Calculated properties

HSE03 predicts that AlN2Ta2V (No. 129) has a volume of 11.8 Å³/atom. Experiment gives BN (F-43m) at ambient pressure a volume of 5.91 Å³/atom (diffraction). DFT (LDA) gives r-BN (R3m) (at 3 GPa) a volume of 8.0 Å³/atom. DFT-r2SCAN gives AsCuPd2 (No. 225) a volume of 14.4 Å³/atom. Experimentally, O3S (Pna21) has a volume of 14.34 Å³/atom (diffraction). DFT-r2SCAN gives O3S (No. 182) a volume of 7.4 Å³/atom. DFT-HSE06 gives PtSi2Zr6 (No. 189) a volume of 19.9 Å³/atom. Measurements on unstrained Au2BaO4 (I41/a) find a volume of 15.14 Å³/atom (diffraction). DFT-PBEsol gives Au2BaO4 (No. 88) (-1.2% [001] uniaxial strain) a volume of 15.0 Å³/atom. DFT-PBEsol gives Cl6CuSn (No. 148) a volume of 22.3 Å³/atom. DFT-PBEsol gives PbSSe2TeZn3 (No. 8) a volume of 25.1 Å³/atom. DFT-HSE06 gives Ga3Al2P2Sb3 (R3m) a volume of 25.3 Å³/atom. DFT-PBEsol predicts that KNa2CdH5 (Immm) has a volume of 14.4 Å³/atom. DFT (LDA) predicts that NbSe6SnTa (No. 156) has a volume of 21.7 Å³/atom. DFT-HSE06 gives SiGeO4 (P1) (at 4 GPa) a volume of 12.1 Å³/atom. DFT (LDA) gives AuTe2Y (No. 160) a volume of 31.0 Å³/atom. GFN1-xTB (tight binding) predicts that In5NP4 (No. 160) has a volume of 24.8 Å³/atom. DFT-r2SCAN gives AsIn2P (No. 123) a volume of 21.9 Å³/atom. As measured, BInO3 (R-3c) has a volume of 10.36 Å³/atom (296 K, diffraction). MS1 predicts that calcite-type BInO3 has a volume of 10.7 Å³/atom. N12 gives trirutile-type Bi2MgO6 (+3% [001] uniaxial strain) a volume of 12.8 Å³/atom. MACE-MPA-0 (machine-learned potential) gives Ag2CdPbO4 (I-42m) a volume of 17.9 Å³/atom. Measurements on NNbO (P21/c) find a volume of 10.65 Å³/atom (diffraction). AM05 gives baddeleyite-type NNbO a volume of 10.5 Å³/atom. As measured, CV (Fm-3m) has a volume of 9.14 Å³/atom (diffraction). GFN1-xTB (tight binding) gives rocksalt CV (No. 225) a volume of 8.8 Å³/atom. MACE-MPA-0 (machine-learned potential) predicts that CoMn (No. 221) has a volume of 11.9 Å³/atom. DFT-PBEsol gives Co2Ga3Ni (No. 123) a volume of 11.6 Å³/atom. Experiment gives unstrained KNbO3 (P4mm) a volume of 12.98 Å³/atom (diffraction). PET-OMat-S+D3(BJ) (machine-learned potential) predicts that rhombohedral KNbO3 (R3m) (+2.4% biaxial strain in the (11-20) plane) has a volume of 13.8 Å³/atom. SevenNet-0+D3(BJ) (machine-learned potential) predicts that GeHf2S4Se2 (No. 8) (-1% [010] uniaxial strain) has a volume of 21.9 Å³/atom.